[MS2] wurtzite CdTe, (101̄0) surface plane, 15.8 Å slab: calculated bandgap = 1.38 eV; vs experiment: CdTe (P63mc): band gap = 1.47 eV (film, UV-Vis absorption)
[LAK] Ga3AsSb2 (space group P3m1), neutral Ga interstitial, 24-atom cell: electronic DOS in a window of about ±0.4 eV centered on the Fermi energy = 0.128 states/eV per atom
[DFT (PBEsol)] trigonal AlBN₂ (space group P3m1): static dielectric constant = 10.3
[DFT (PBE)] trigonal ordered Ta₀.₇₅Nb₀.₂₅SiC₂ (space group P3m1), neutral missing tantalum atom (site 1 of 3), calculated in a cell of 48 atoms: electronic DOS in a window of about ±0.4 eV centered on the Fermi energy = 0.263 states/eV per atom
[DFT (PBEsol)] willemite-II Si₃N₄, neutral missing silicon atom, calculated in a cell of 28 atoms: total spin magnetic moment of the cell = 4 Bohr magnetons, largest atomic spin magnetic moment = 0.412 Bohr magnetons
[PBE+D3(BJ)] orthorhombic In₃PAsSb (space group Imm2), (010) surface plane, 8.9 Å slab (remark: doubtful: it includes the strain energy of another functional's geometry): γ_surf = 0.61 J m⁻²
[PET-OMat-S (machine-learned potential)] trigonal Al₂Cu (space group P3̄m1), (101̄0) surface plane, 12.5 Å slab: γ_surf = 1.03 J m⁻²
[r2SCAN+D3(BJ)] CdSnO3 (space group Pnma), (001) surface, 8.3 Å film (remark: doubtful: it includes the strain energy of another functional's geometry): γ_surf = 1.61 J m⁻²